DFT results

Within r2SCAN, DyFe4Al8 [I4/mmm] is found to have an E_f of -0.38 eV/atom.
Within r2SCAN, NdNiAl (11-21) [P-62m] (treated as non-magnetic) is found to have a γ_surf of 1.26 J/m^2.
Within HSEsol, rock salt lead(II) telluride [Fm-3m] (treated as non-magnetic) is found to have an E_f of -0.45 eV/atom. When PbTe (Fm-3m) is measured, the formation enthalpy is -70.6 kJ/mol (at 298 K).
BeCdSn2P4 (100) [I-4] was studied in the study of adsorption in HSE06 (starting from r2SCAN's structures), where its CO adsorption energy (HSE06) equals -0.34 eV.
Lu2O2(O2) [C2/m] was studied in r2SCAN for the defects, against the other code's G0W0 band edges, where its p-type Fermi-level pinning energy relative to the G₀W₀ valence band maximum equals 0.39 eV and its n-type Fermi-level limit below the G₀W₀ conduction band edge equals 3.23 eV.
Within r2SCAN, TaW7 [Im-3m] is found to have a shear modulus of 144 GPa and a modulus of elasticity of 375 GPa.
Within r2SCAN, BaBi2O6 (2-1-12) [P-31m] is found to have a γ_surf of 0.84 J/m^2.
Within r2SCAN, GdDy3Ni4 [Pm] is found to have a root-mean-square band velocity at EF of 3.60 10⁵ m/s, a plasma frequency along the a axis of 2.80 eV, a plasma frequency ωp along b of 3.76 eV and a plasma frequency ωp along c of 3.59 eV.